First-principles data

Calculations on shandite-type Pb2Co3S2 with PBEsol yield a density of states within about 0.4 eV of the Fermi level of 0.717 states/eV per atom, a spin polarisation near the Fermi level of 4.02 % and a largest spin moment on one atom of 0.319 μB.
With LDA, we obtain for trigonal zirconium ditelluride (ZrTe2) (space group P-3m1, no. 164) a density of states within about 0.2 eV of the Fermi level of 0.344 states/eV per atom and a mean Fermi velocity of 5.431 10⁵ m/s.
Calculations on monoclinic GaInS3 (space group Cm, no. 8) with PBE yield a calculated widest gap near the Fermi level of 0.738 eV and a calculated gap between filled and empty levels of 0.738 eV. In the lab, GaInS3 (P61) shows a band gap of 2.73 eV (imaging spectroscopic ellipsometry).
Calculations on hexagonal TaZnNa2O4 (space group P-6m2, no. 187) with LDA (remark: doubtful) yield a density of states within about 0.4 eV of the Fermi level of 0.113 states/eV per atom.